We ran r2SCAN meta-GGA on La$_{2}$MnTiS$_{6}$ (P2$_{1}$/c) and found that its gap slope with pressure is -26.4 meV/GPa, its calculated gap slope with log volume is 2.02 eV, its calculated least direct gap slope with log volume is 1.79 eV, its log moment slope with log volume is 0.15 and its hydrostatic bulk modulus is 76.7 GPa.
We ran r2SCAN meta-GGA on beta-RbNdMo$_{2}$O$_{8}$ (remark: 4f levels left out) and found that its gap slope with pressure is -13.8 meV/GPa, its calculated gap slope with log volume is 0.38 eV, its calculated least direct gap slope with log volume is 0.38 eV and its hydrostatic bulk modulus is 27.8 GPa.
When VMoO$_{5}$ (P4/n) is calculated with r²SCAN+U+rVV10, the gap slope with pressure is -46.8 meV/GPa, the calculated gap slope with log volume is 1.56 eV, the calculated least direct gap slope with log volume is 1.49 eV, the log moment slope with log volume is 0.03 and the hydrostatic bulk modulus is 33.2 GPa.
We ran r²SCAN+rVV10 on Ag(AsF6)2 (P-1) and found that its gap slope with pressure is -38.8 meV/GPa, its calculated gap slope with log volume is 0.89 eV, its calculated least direct gap slope with log volume is 0.94 eV, its log moment slope with log volume is 0.02 and its hydrostatic bulk modulus is 23.0 GPa.
When Ag2CdSnS4 (Pc) is calculated with r²SCAN+rVV10, the gap slope with pressure is 18.2 meV/GPa, the calculated gap slope with log volume is -1.07 eV, the calculated least direct gap slope with log volume is -1.07 eV and the hydrostatic bulk modulus is 59.0 GPa.
We ran r2SCAN meta-GGA on AcOBr (P4/nmm) and found that its gap slope with pressure is -80.3 meV/GPa, its calculated gap slope with log volume is 3.95 eV, its calculated least direct gap slope with log volume is 3.95 eV and its hydrostatic bulk modulus is 49.3 GPa.
When Sr$_{6}$Nb$_{2}$O$_{11}$ (P1) is calculated with r2SCAN meta-GGA, the gap slope with pressure is 14.7 meV/GPa, the calculated gap slope with log volume is -1.45 eV, the calculated least direct gap slope with log volume is -1.53 eV and the hydrostatic bulk modulus is 98.3 GPa.
When Ba$_{6}$Nb$_{2}$O$_{11}$ (P1) is calculated with r2SCAN meta-GGA, the gap slope with pressure is 20.8 meV/GPa, the calculated gap slope with log volume is -1.79 eV, the calculated least direct gap slope with log volume is -2.19 eV and the hydrostatic bulk modulus is 85.9 GPa.
When claudetite II (As$_{2}$O$_{3}$) is calculated with r²SCAN+rVV10, the gap slope with pressure is -182 meV/GPa, the calculated gap slope with log volume is 3.35 eV, the calculated least direct gap slope with log volume is 2.64 eV and the hydrostatic bulk modulus is 18.4 GPa. Measurements on As2O3 (P21/c) find a bulk modulus of 15.4 GPa (fitted together with its high-pressure forms, by compression).
When celestine (SrSO$_{4}$) (Pnma) is calculated with r2SCAN meta-GGA, the gap slope with pressure is 92.5 meV/GPa, the calculated gap slope with log volume is -6.23 eV, the calculated least direct gap slope with log volume is -5.95 eV and the hydrostatic bulk modulus is 67.4 GPa. As measured, it has a bulk modulus of 82.5 GPa (celestite, isotropic polycrystal average).
We ran r2SCAN meta-GGA on CsLiMoO4 (F-43m) and found that its gap slope with pressure is 20.4 meV/GPa, its calculated gap slope with log volume is -0.75 eV, its calculated least direct gap slope with log volume is -0.75 eV and its hydrostatic bulk modulus is 36.6 GPa.
We ran r²SCAN+rVV10 on HgCdTe$_{2}$ (P3m1) and found that its gap slope with pressure is 56.6 meV/GPa, its calculated gap slope with log volume is -2.41 eV, its calculated least direct gap slope with log volume is -2.41 eV and its hydrostatic bulk modulus is 42.6 GPa.
When half-Heusler ZrCoSb is calculated with r2SCAN meta-GGA, the gap slope with pressure is 5.1 meV/GPa, the calculated gap slope with log volume is -0.75 eV, the calculated least direct gap slope with log volume is -2.11 eV and the hydrostatic bulk modulus is 146 GPa. In experiments on it, the bulk modulus is 135 GPa.
When KAg2PS4 (I-42m) is calculated with r2SCAN meta-GGA, the gap slope with pressure is -30.2 meV/GPa, the calculated gap slope with log volume is 1.15 eV, the calculated least direct gap slope with log volume is 5.33 eV and the hydrostatic bulk modulus is 38.2 GPa.
When Mn$_{3}$FeS$_{4}$ (P$\bar{4}$3m) is calculated with r2SCAN meta-GGA, the gap slope with pressure is -21.6 meV/GPa, the calculated gap slope with log volume is 0.62 eV, the calculated least direct gap slope with log volume is 0.12 eV, the log moment slope with log volume is 0.27 and the hydrostatic bulk modulus is 28.5 GPa.
When C$_{5}$H$_{9}$Br$_{4}$FeN$_{2}$ (P2$_{1}$) is calculated with r²SCAN+rVV10, the gap slope with pressure is -40.8 meV/GPa, the calculated gap slope with log volume is 0.40 eV, the calculated least direct gap slope with log volume is 0.47 eV, the log moment slope with log volume is 0.04 and the hydrostatic bulk modulus is 9.8 GPa.
We ran r2SCAN meta-GGA on GaMo$_{4}$Se$_{4}$S$_{4}$ (F$\bar{4}$3m) and found that its gap slope with pressure is -8.5 meV/GPa, its calculated gap slope with log volume is 0.70 eV, its calculated least direct gap slope with log volume is 0.70 eV, its log moment slope with log volume is 0.45 and its hydrostatic bulk modulus is 82.0 GPa.
When melilite-type Eu$_{2}$MnSi$_{2}$O$_{7}$ is calculated with r²SCAN+U, the gap slope with pressure is -8.8 meV/GPa, the calculated gap slope with log volume is 0.80 eV, the calculated least direct gap slope with log volume is 0.77 eV, the log moment slope with log volume is 0.03 and the hydrostatic bulk modulus is 90.9 GPa.
We ran r2SCAN meta-GGA on Mg$_{5}$Si$_{2}$O$_{8}$F$_{2}$ (P2$_{1}$/c) and found that its gap slope with pressure is 58.2 meV/GPa, its calculated gap slope with log volume is -7.23 eV, its calculated least direct gap slope with log volume is -7.23 eV and its hydrostatic bulk modulus is 124 GPa.
We ran r2SCAN meta-GGA on Eu$_{5}$(BO$_{3}$)$_{3}$Cl (C222$_{1}$) and found that its gap slope with pressure is -2.6 meV/GPa, its calculated gap slope with log volume is 0.21 eV, its calculated least direct gap slope with log volume is 0.19 eV, its log moment slope with log volume is 0.01 and its hydrostatic bulk modulus is 82.2 GPa.
When Tl9GdTe6 (I4/m) is calculated with r²SCAN+rVV10, the gap slope with pressure is -94.7 meV/GPa, the calculated gap slope with log volume is 2.87 eV, the calculated least direct gap slope with log volume is 2.17 eV, the log moment slope with log volume is 0.00 and the hydrostatic bulk modulus is 30.3 GPa.
We ran r2SCAN meta-GGA on ZnAl2Se4 (I-4) and found that its gap slope with pressure is 85.7 meV/GPa, its calculated gap slope with log volume is -3.84 eV, its calculated least direct gap slope with log volume is -3.84 eV and its hydrostatic bulk modulus is 44.8 GPa. Experimentally, it has a bulk modulus of 43.7 GPa (defect chalcopyrite, second-order Birch-Murnaghan fit, high-pressure X-ray diffraction).
We ran r2SCAN meta-GGA on Sc$_{6}$RhO$_{12}$ (R$\bar{3}$) and found that its gap slope with pressure is 4.0 meV/GPa, its calculated gap slope with log volume is -0.69 eV, its log moment slope with log volume is 0.22 and its hydrostatic bulk modulus is 174 GPa.
When K3CdH5 (I4/mcm) is calculated with r2SCAN meta-GGA, the gap slope with pressure is -3.4 meV/GPa, the calculated gap slope with log volume is 0.06 eV, the calculated least direct gap slope with log volume is -0.17 eV and the hydrostatic bulk modulus is 16.7 GPa.